First-principles data

Calculations on W3MoO12 (space group Pmm2) (+3% uniaxial strain along [001]) with PBEsol yield a longest distance from Mo to its first shell of neighbours of 1.890 Å and a mean transverse strain of -0.469 %.
With PBE, we obtain for NiCu₂Al₃ intermetallic (space group No. 42) (remark: doubtful: it includes the strain energy of another functional's geometry) a formation energy of -0.2 eV per atom.
Calculations on MnGe3Te4 (space group Cmmm) with MACE-MPA-0 (machine-learned potential) yield a bulk modulus of 51 GPa.
Calculations on niobium titanium oxide (NbTi₃O₈) (space group No. 12) with PBE yield a lattice constant a of 9.413 Å, a lattice constant b of 5.982 Å, a lattice constant c of 4.707 Å, a density of 4.567 g/cm³, a mean distance to the nearest neighbour of 1.983 Å and a β of the conventional cell of 90.49 °.
With MACE-MPA-0 (machine-learned potential), we obtain for strontium lead zirconium oxide (SrPbZr₂O₆) (space group No. 25) (+0.8% isotropic strain within the (010) plane) a volume of 15 Å³ per atom.
With LDA, we obtain for ZrAg intermetallic (space group No. 166) a formation energy of 0.0 eV per atom.
With HSE06@PBE, we obtain for PbHgTe2 (space group R3m) (+2.4% biaxial strain in the (0001) plane) a calculated band gap of 0.7 eV.
Calculations on SnSiO4 (space group C2) (+1.6% uniaxial strain along [010], other dimensions held) with LDA yield an energy relative to the unstrained cell of 0.559 meV/atom and a uniaxial stress, positive in tension of 0.706 GPa.
Calculations on cubic perovskite SrZrO₃ with PBE yield a mean electron effective mass of 0.51 electron masses.
With PBE, we obtain for bismuth ruthenium iron oxide (Bi₂RuFeO₆) (space group No. 146) (+3% isotropic strain within the (0001) plane) (remark: doubtful) a volume of 13 Å³ per atom.
Calculations on MoReS₂Te₂ (space group No. 187) with PBE+D3(BJ) yield a density of states within about 0.2 eV of the Fermi level of 0.427 states/eV per atom.
With LDA, we obtain for thorium rhenium boride (ThReB₄) (space group No. 65) (+2% isotropic strain within the (001) plane) a density of states within about 0.4 eV of the Fermi level of 0.305 states/eV per atom.
With PBEsol, we obtain for forsterite (Mg2SiO4) (space group Pnma) (at 1.5 GPa) a lattice constant a of 10.14 Å, a lattice constant b of 5.956 Å, a lattice constant c of 4.750 Å, a density of 3.257 g/cm³, a mean distance to the nearest neighbour of 1.759 Å and a shortest distance from Mg to its first shell of neighbours of 2.035 Å. Measurements on Mg2SiO4 (Pnma) find a = 10.192, b = 5.978, c = 4.752 Å (diffraction, on the paper's own axes). Measurements on Mg2SiO4 (forsterite, Pnma) at ambient pressure find a density of 3.21 g/cm³ (given as specific gravity).
Calculations on Mg₃CdHgSSe₄ (space group No. 6) (+2.4% isotropic strain within the (001) plane) with MACE-MPA-0 (machine-learned potential) yield an energy relative to the unstrained cell of 8.026 meV/atom and a mean in-plane stress, positive in tension of 1.886 GPa.
Calculations on nickel germanide (Ni₂Ge) (space group No. 194) with r²SCAN yield a density of states within about 0.2 eV of the Fermi level of 0.573 states/eV per atom.
With PBE, we obtain for defect chalcopyrite CdGa₂S₄ (space group No. 82) a volume of 24 Å³ per atom. Experimentally, it has a volume of 22.37 Å³/atom (diffraction).
Calculations on cubic perovskite BaTiO₃ (-1% isotropic strain within the (001) plane) with rigid-ion Morse (force field) (remark: without LO-TO splitting) yield a highest zone-center phonon frequency of 655 cm⁻¹. Measurements on unstrained BaTiO3 (tetragonal perovskite, P4mm) find a highest zone-centre phonon of 520 cm⁻¹ (powder, 300 K, Raman spectroscopy).
With r²SCAN+SOC, we obtain for lanthanum palladium bismuth antimonide (LaPdBiSb) (space group No. 129) a density of states within about 0.2 eV of the Fermi level of 0.566 states/eV per atom.
Calculations on tantalum chromium carbide (Ta₂CrC₃) (space group No. 71) with PBEsol yield a net magnetic moment of 0.3 μB per atom.
Calculations on tungsten fluoride (W₂F₅) (space group No. 15) with LDA yield a volume of 13 Å³ per atom.
Calculations on Ga2AsCl (space group Pmn21) (+1% biaxial strain in the (001) plane) with PET-MAD-S 1.6 (machine-learned potential) (remark: without LO-TO splitting) yield a highest zone-center phonon frequency of 293 cm⁻¹.
With PBEsol, we obtain for Heusler Co₂MnGa (P = 8 GPa) a density of states within about 0.2 eV of the Fermi level of 0.508 states/eV per atom, a mean Fermi velocity of 2.063 10⁵ m/s, a spin polarisation near the Fermi level of 80.79 %, a largest spin moment on one atom of 2.603 μB, a Drude plasma energy (mean over directions) of 2.182 eV and a resistivity times mean free path, ρλ (mean over directions) of 26.28 10⁻¹⁶ Ω m². In the lab, Co2MnGa (L21, Fm-3m) at ambient pressure shows an ordered moment of 3 μB (for Mn).
With PW91, we obtain for a sheet of Ti2S3Se a calculated band gap of 0.0 eV.
With HSE06@PBE, we obtain for GaAlAs2 (space group P3m1) a calculated smallest direct gap of 1.252 eV.